First-principles data

Calculations on rhombohedral ordered Cd$_{0.5}$Zn$_{0.5}$O in R$\bar{3}$m with DFT (PBEsol) yield a volume of 11 Å3/atom.
With SevenNet-l3i5 (machine-learned potential), we obtain for monoclinic Al$_{5}$In in C2/m a volume of 19 Å3/atom.
Calculations on MnPtSb in F-43m with DFT (PBE) yield a volume of 21 Å3/atom. Measurements on it find a volume of 19.81 Å³/atom (diffraction).
With DFT (PBE), we obtain for LaScO3 in P3m1 a volume of 14 Å3/atom. Measurements on LaScO3 (Pnma) find a volume of 13.31 Å³/atom (diffraction).
Calculations on In4AlP5 in Cm with PET-OMAD-S (machine-learned potential) yield a volume of 24 Å3/atom.
Calculations on tetragonal Na$_{3}$AsTe$_{4}$ in P$\bar{4}$2$_{1}$c with DFT (PBE) yield a volume of 31 Å3/atom.
Calculations on tetragonal VBiPb$_{2}$O$_{6}$ in P4/mmm (pressurized to 2 GPa) with DFT (PBEsol) (remark: not the ground state) yield a volume of 14 Å3/atom. Measurements on VBiPb2O6 (Pc) at ambient pressure find a volume of 16.36 Å³/atom (diffraction).
With MACE-MPA-0 (machine-learned potential), we obtain for hexagonal hafnium orthosilicate in P6$_{3}$mc a volume of 23 Å3/atom. As measured, HfSiO4 (I41/amd) has a volume of 10.73 Å³/atom (diffraction).